compound, symmetry, system, method, remark, result, experiment
BeCd4Se3Te2, No. 44, on the lattice of BeZn4Se3Te2, DD-r²SCANH, -, calculated Eg (direct) 2.286 eV, -
AsCsKLi4P, No. 25, -, DD-RSH-CAM, -, calculated Eg (direct) 1.767 eV, -
BrC2NO, No. 2, -, DFT (LDA), -, calculated Eg (direct) 3.011 eV, -
MgCN2 (magnesium cyanamide), No. 166, "-3% uniaxial strain along [11-20], other dimensions held", DD-r²SCANH, -, calculated Eg (direct) 7.329 eV, -
2H-WSe2, P63/mmc, -1% uniaxial strain along [0001], DFT (LDA), -, calculated Eg (direct) 1.592 eV, "unstrained WSe2 (2H, P63/mmc): smallest direct gap = 1.78 eV (single crystal, 117 K, A exciton series limit, n = 2 to 5, thickness above 200 nm, exciton absorption series)"
ZnSiN2, R3m, -1.5% biaxial strain in the (10-10) plane, HSE06+D3(BJ), -, calculated Eg (direct) 2.099 eV, -
K4Sb2Zn, No. 166, -, B1WC, -, calculated Eg (direct) 1.715 eV, -
S3SeSn2Zn2, No. 8, -, N12, -, calculated Eg (direct) 1.659 eV, -
Al2InN3, No. 156, +1.5% biaxial strain in the (10-10) plane, DFT-r2SCAN, -, calculated Eg (direct) 1.226 eV, -
Al6InN7, No. 160, "+1% uniaxial strain along [0001], other dimensions held", rev-vdW-DF2, -, calculated Eg (direct) 1.288 eV, -
CdS2Te2Zn3, No. 160, -, SCAN0, -, calculated Eg (direct) 1.551 eV, -
Al3GaN4, No. 156, at 5 GPa, HSEsol, -, calculated Eg (direct) 4.862 eV, "Al3GaN4 (alloy, P63mc): band gap = 5.2 eV (film, doped, 295 K, photoluminescence)"
Hf3TiO8, C2/m, -, DFT-HSE06, -, calculated Eg (direct) 4.191 eV, -
KNa2Au3P2, R-3m, +1.5% shear strain between [1-100] and [0001], DFT-r2SCAN, -, calculated Eg (direct) 0.809 eV, -
Al2As3Ga, No. 119, +2% uniaxial strain along [001], PBE0, -, calculated Eg (direct) 2.736 eV, -
Al2N3Sc, No. 119, "-2.25% uniaxial strain along [100], other dimensions held", RS-DDH, -, calculated Eg (direct) 3.801 eV, -
ZrTiGeS6, P3m1, -, GW (G0W0 from HSE06), -, calculated Eg (direct) 1.688 eV, -
B4Ga3P7, No. 119, "-3% biaxial strain in the (100) plane, other dimensions held", DFT-r2SCAN, doubtful: the gap is so narrow that the bands may be crossed or inverted, calculated Eg (direct) 0.113 eV, -
Lu2MgO6Si, No. 87, -, DFT-HSE06, -, calculated Eg (direct) 5.725 eV; hole effective mass (harmonic mean over directions) 1.989 mₑ, -
w-boron nitride, -, +1.12% shear strain between [1-100] and [11-20], DFT-HSE06, -, calculated Eg (direct) 9.994 eV; strain-induced change in total energy 0.979 meV/atom; shearing stress 4.802 GPa, "BN (hexagonal (layered), P63/mmc): smallest direct gap = 6.42 eV (film, 300 K, photocurrent excitation spectroscopy)"
Hf2PtS5Se, No. 156, -, HSE06+D3(BJ), -, calculated Eg (direct) 1.924 eV, -
Au2F2SSeSr2, No. 99, -, PBEsol0+SOC, -, calculated Eg (direct) 1.851 eV, -
AlGa2N5Sc2, No. 160, -, DD-r²SCANH, -, calculated Eg (direct) 2.671 eV, -
O6Sr2TiZr, No. 12, "+1.6% biaxial strain in the (001) plane, other dimensions held", DFT-HSE06, -, calculated Eg (direct) 4.091 eV, -